## GeNb3S6 [P6322]
r²SCAN+rVV10 results
mean surface energy of the equilibrium shape: 0.59 J/m²
share of the equilibrium shape on its main form of face: 65 %
flatness of the equilibrium shape: 4.13
elongation of the equilibrium shape: 1
formation energy of a 5 nm particle: -1.013 eV per atom

## Lu3Si6N11 [P4bm]
r²SCAN results
volume: 11.6 Å³ per atom

## CaNiAs2 [Cmcm]
r²SCAN results
bulk modulus: 85 GPa

## Li9Sr8MgGa8Al12Si2N31 [P1]
r²SCAN results
bulk modulus: 125 GPa

## ThSi [Cmcm], (010) surface
r²SCAN results
remark: on (010), C next to Th, H to Si and Th
barrier to splitting gaseous CH4 in r2SCAN: 0.80 eV
barrier to splitting adsorbed CH4 in r2SCAN: 0.89 eV
transition-state energy for splitting CH4 in r2SCAN: 0.80 eV

## Zn12TiS13 [I-4]
HSE results
remark: the magnetic order is undecided
largest atomic moment: 1.45 μB
magnetisation: 0.00 T

## MoB2 [C2/m], (001)-oriented surface
r²SCAN results
work function: 6.47 eV

## TlIn2O3(OH)3 [Pmn21]
HSE06+D3 results
energy of formation: -1.27 eV per atom

## MgAl2SiN4 [Pc]
r²SCAN+rVV10 results
density: 3.22 g/cm³
energy above competing phases: 27 meV/atom
cohesive energy: 5.69 eV/atom

## PtTiS4 [P-3m1], (01-14)-oriented surface
r²SCAN+rVV10 results
surface energy: 0.70 J/m²

## Al2TeS4 [P4/mcc]
r²SCAN results
volume: 24.8 Å³ per atom

## LuCoGa [Pnma]
r²SCAN results
bulk modulus: 90 GPa

## ordered In0.5Al0.5N [Pna21], (100)-oriented surface, slab: large
the study of adsorption in HSE06 (starting from r²SCAN's structures) results
adsorption energy of H by HSE06: -1.43 eV

## ZnAl2GeSb4 [I-42m]
r²SCAN+rVV10 results
net moment: 0.00 μB per atom

## leiteite (ZnAs2O4)
r²SCAN results
density: 4.53 g/cm³
energy above competing phases: -7 meV/atom
cohesive energy: 4.06 eV/atom
lab value: density = 4.62 g/cm³ (leiteite, single crystal)

## La3NbO7 [Cmcm], (101) surface
r²SCAN results
ionization potential: 5.93 eV

## TaMo2Te4 [P-1]
r²SCAN results
volume: 26.8 Å³ per atom

## ReNiSiP [Pmn21]
r²SCAN results
density: 9.68 g/cm³
cohesive energy: 5.52 eV/atom

## Sc2ZrGa [P-3m1]
r²SCAN results
density: 4.95 g/cm³
energy above competing phases: 39 meV/atom
cohesive energy: 4.52 eV/atom
states at Fermi level: 0.81 per eV per atom

## MgZr2Nb2Al5 [R-3m], compare: mixture
RPBE results
volume in RPBE: 18.26 Å³ per atom
formation energy in RPBE: -0.356 eV per atom

## Mg2SnSiN4 [Pc], (110)-oriented surface
r²SCAN+rVV10 results
remark: may be polar
surface energy: 2.16 J/m²

## Ca6Y4CoNi15GaSi3 [P-1]
r²SCAN results
density: 6.02 g/cm³
energy above competing phases: 93 meV/atom
cohesive energy: 4.36 eV/atom
states at Fermi level: 0.59 per eV per atom

## Ti2CuHg2 [I4/mmm]
r²SCAN+rVV10 results
density: 10.71 g/cm³
energy above competing phases: 72 meV/atom
cohesive energy: 3.15 eV/atom
states at Fermi level: 0.41 per eV per atom

## 1T-MoS2 [P-3m1]
r²SCAN+rVV10 results
volume: 17.9 Å³ per atom
lab value: MoS2 (R3m): volume = 17.61 Å³/atom (diffraction)

## Ag8PbMg16CdGa6S32 [P222], (201) surface
r²SCAN results
surface energy: 0.61 J/m²

## Ti13Pt19N6 [Pm-3m]
GGA-PBEsol results
bulk modulus: 255 GPa

## Mg4Zn2As2Te3 [P63/mmc]
r²SCAN+rVV10 results
energy of formation: -0.74 eV per atom

## MnClF [Pmmn]
r²SCAN+rVV10 results
net moment: 0.00 μB per atom

## CrZr30TiO15N33 [P1]
r²SCAN results
density: 5.69 g/cm³
energy above competing phases: 39 meV/atom
cohesive energy: 7.04 eV/atom

## LiMn2Si [F-43m]
r²SCAN results
volume: 12.7 Å³ per atom

## LaWCoNiSi2 [P3m1]
GGA-PBEsol results
shear modulus: 81 GPa
Young's modulus: 207 GPa

## Sc3Ni6Si2 [Im-3m], (211)-oriented surface, non-spin-polarized
r²SCAN results
surface energy: 2.20 J/m²